PBE predicts that PtSe2 [P-3m1] (remark: it relaxed far from the starting structure) has an enthalpy of formation of -0.40 eV per atom. r2SCAN+rVV10 predicts that EuPd2Si2 [I4/mmm] (remark: without LO-TO splitting) has an ω_max(Γ) of 367 cm^-1. In the lab, it shows a highest zone-centre phonon of 339 cm⁻¹ (tetragonal ThCr2Si2-type, single crystal, 300 K, Raman scattering). r2SCAN0 gives natalyite (NaVSi2O6) a V/N of 10.5 Å3/atom. Experiment gives it a volume of 10.67 Å³/atom (296 K, diffraction). revPBE+D3 gives MgAl2O4 spinel [Fd-3m] a longitudinal elastic wave velocity of 9.46 km s⁻¹, a shear wave velocity of 5.23 km s⁻¹ and a Debye temperature of 805 K. When MgAl2O4 (Fd-3m) is measured, the longitudinal speed of sound is 9730 m/s (spinel, polycrystal), the transverse speed of sound is 5.5 km/s (300 K, isotropic average from single-crystal moduli) and the Debye temperature is 850 K (spinel, single crystal). r2SCAN+rVV10 predicts that inverse spinel CuFe2O4 [Imma] has a magnetization M of 0.14 μB per atom. Measurements on CuFe2O4 (spinel) find a saturation moment per atom of 0.186 μB. vdW-DF-cx predicts that rock-salt YbSe [Fm-3m] has a length of lattice vector a of 5.754 Å. Experiment gives it a = 5.93 Å. r²SCAN predicts that Na3Li(SO4)2·6H2O [R3c] has a bulk modulus B of 34 GPa. HSEsol predicts that L12 PdAu3 has a V/N of 16.3 Å3/atom. rev-vdW-DF2 predicts that LaTe3 [Cmcm] has a length of lattice vector a of 4.414 Å, a unit-cell parameter b of 26.363 Å and a lattice parameter c of 4.415 Å. Experimentally, it has a = 4.392, b = 26.245, c = 4.417 Å (powder XRD, on the paper's own axes). r2SCAN+D3 gives jamesonite Pb4FeSb6S14 (remark: D3 may have made this false) a spin magnetic moment of Fe of 3.35 μ_B. revPBE gives LaSbS2Br2 [P2_1/c] (remark: it relaxed far from the starting structure) a V/N of 38.2 Å3/atom. In experiments on it, the volume is 28.48 Å³/atom (diffraction). HSE06 gives InSb2Se4Br [C2/m] a calculated band gap of 1.70 eV. As measured, it has a band gap of 1.35 eV (UV-vis diffuse reflectance). RPBE gives BaEr2CuO5 [Pnma] a V/N of 14.2 Å3/atom. Measurements on BaEr2CuO5 (Pnma) find a volume of 13.53 Å³/atom (diffraction). mBJ predicts that ZrSiO4 [I41/amd] (on the r2SCAN structure) has a calculated band gap of 5.64 eV. Experiment gives ZrSiO4 (I41/amd) a band gap of 7.1 eV (estimate from synchrotron-excited luminescence spectra). revPBE predicts that K2FeGe3Se8 [P2_1] (remark: it relaxed far from the starting structure) has an enthalpy of formation of -0.54 eV per atom. r²SCAN predicts that Ca2N [R-3m] has an atomisation energy per atom of 3.88 eV per atom. r²SCAN gives CaGeO3 perovskite [Pnma] an atomisation energy per atom of 5.34 eV per atom. revPBE+D3 gives bcc Nb a V/N of 17.0 Å3/atom. As measured, it has a volume of 17.98 Å³/atom (diffraction). LAK predicts that defect chalcopyrite HgGa2Se4 [I-4] has a length of lattice vector a of 5.907 Å and a lattice parameter c of 11.026 Å. In the lab, HgGa2Se4 (I-4) shows a = 5.711, c = 10.814 Å (powder XRD). r2SCAN+D4 gives C15 YbAl2 an enthalpy of formation of -0.49 eV per atom. revPBE+D3 gives wurtzite CdS [P6_3mc] a V/N of 24.9 Å3/atom. Experimentally, it has a volume of 25.12 Å³/atom (diffraction). revTPSS predicts that CaTiSiO5 [C2/c] has a calculated minimum direct energy gap of 3.27 eV. r2SCAN+rVV10 predicts that defect chalcopyrite HgIn2Se4 has a calculated band gap of 1.00 eV. In the lab, it shows a band gap of 1.45 eV. HSE06+D3 gives Al2W3O12 [Pbcn] (remark: D3 may have made this false; the highest of several in any direction) a long-wavelength LO phonon frequency ωLO of 1091 cm^-1. optB86b-vdW predicts that ScNi [Pm-3m] has an enthalpy of formation of -0.54 eV per atom. Experiment gives it a formation enthalpy of -89.3 kJ/mol (give or take 0.024, by direct synthesis calorimetry). vdW-DF2 gives PbTaSe2 [P-6m2] an enthalpy of formation of -0.60 eV per atom. PBE predicts that Eu2O2(SO4) [C2/c] has a magnetization M of 1.33 μB per atom. revTPSS gives zircon-type HoVO4 (remark: 4f levels left out) a calculated band gap of 3.03 eV. Experimentally, it has a band gap of 3.79 eV (optical absorption). r2SCANh gives Pb7Bi4Se13 [C2/m] an enthalpy of formation of -0.57 eV per atom. PBEsol gives tetragonal BiOCl [P4/nmm] a V/N of 18.5 Å3/atom. In the lab, BiOCl (P4/nmm) shows a volume of 18.49 Å³/atom (293 K, diffraction). RPBE predicts that YbAgGe [P-62m] has a spin magnetic moment of Yb of 0.00 μ_B. In the lab, it shows an ordered moment of 1.62 μB (for Yb, neutron diffraction). r²SCAN predicts that cubic KNbO3 has a V/N of 12.8 Å3/atom. As measured, KNbO3 (P4mm) has a volume of 12.98 Å³/atom (diffraction).